Simulation summary

delta-Er2S3 (P21/m), with r2SCAN cell and atomic positions / G0W0@PBE (remark: 4f levels left out) / calculated least direct gap: 2.68 eV; vs experiment: band gap = 2.58 eV (monoclinic, single crystal)
Ag1 I2 O8 V1 (Pccn) / PBE / calculated least direct gap: 1.30 eV
monazite-type SrSeO4, with r2SCAN cell and atomic positions / r²SCAN0 / calculated least direct gap: 7.16 eV
spinel Tm2CdS4 / r²SCAN0 (remark: 4f levels left out) / calculated least direct gap: 3.11 eV; vs experiment: optical gap = 2.4 eV (spinel, approximate, optical absorption)
antifluorite Na2Se / optB86b-vdW / calculated least direct gap: 2.05 eV
cubic Rb2TeI6, r2SCAN+rVV10 optimized structure / r²SCAN0 / calculated least direct gap: 2.79 eV
As1 Nb2 Rb3 Se11 (Cc), r2SCAN+rVV10 optimized structure / G0W0@PBE / calculated least direct gap: 2.21 eV
rock-salt SrS (Fm-3m), on the r2SCAN+rVV10 structure / G0W0@r²SCAN / calculated least direct gap: 4.97 eV; vs experiment: smallest direct gap = 4.83 eV (NaCl type, single crystal, 2 K, direct gap at X point)
Cu1 In3 K2 Se6 (C2/c) / HSEsol / calculated least direct gap: 1.83 eV
bromargyrite (AgBr) / B3LYP / calculated least direct gap: 3.73 eV; vs experiment: AgBr (phase not stated): smallest direct gap = 4.44 eV (4.2 K, exciton peak plus binding energy, optical absorption)
foordite (SnNb2O6), with r2SCAN cell and atomic positions / G0W0@HSE06 / calculated least direct gap: 3.44 eV
chalcopyrite CuAlS2 (I-42d), on the r2SCAN structure / HSE06 with spin-orbit coupling / calculated least direct gap: 3.16 eV; vs experiment: band gap = 3.49 eV (chalcopyrite, 300 K, direct, electroreflectance)
AgCd2GaS4 (Pmn21) / HSE06+D3 / calculated least direct gap: 2.32 eV; vs experiment: band gap = 2.15 eV (300 K)
rock-salt RbH / r²SCAN0 / calculated least direct gap: 4.83 eV; vs experiment: band gap = 4.91 eV (powder, optical transmission)
Cs2Ag2TiS4 (P42/mcm) / r²SCAN0 / calculated least direct gap: 3.89 eV
Hg3 Te4 Tl2 (C2/c) / HSEsol / calculated least direct gap: 1.15 eV; vs experiment: optical gap = 0.9 eV (at an unstated temperature)
half-Heusler TiCoSb / r²SCAN+rVV10 / calculated least direct gap: 1.96 eV
Fe2GeO4 (Fd-3m), on the r2SCAN+U structure / TASK / calculated least direct gap: 0.51 eV; vs experiment: optical gap = 2.3 eV (spinel, single crystal, approximate, optical absorption edge)
B2 TlBr, r2SCAN+rVV10 optimized structure / CAM-B3LYP / calculated least direct gap: 5.01 eV; vs experiment: smallest direct gap = 3.02 eV
Cu2 S4 Sn1 Tl2 (Ibam) / HSE06, corrected for spin-orbit coupling / calculated least direct gap: 1.61 eV
calomel (HgCl) / LDA / calculated least direct gap: 3.03 eV
La1 O4 P1 (P21/c), with r2SCAN cell and atomic positions / r²SCAN0 / calculated least direct gap: 8.80 eV; vs experiment: optical gap = 8.0 eV (host exciton creation energy near 10 K)
N8 Si5 Sr2 (Pmn21), with r2SCAN cell and atomic positions / G0W0@r²SCAN, plus r²SCAN's shift by spin-orbit coupling / calculated least direct gap: 5.10 eV; vs experiment: optical gap = 4.4 eV (approximate, reflection spectrum)
cotunnite-type SnCl2 (Pnma) / HSE06+D3 / calculated least direct gap: 4.17 eV; vs experiment: band gap = 3.9 eV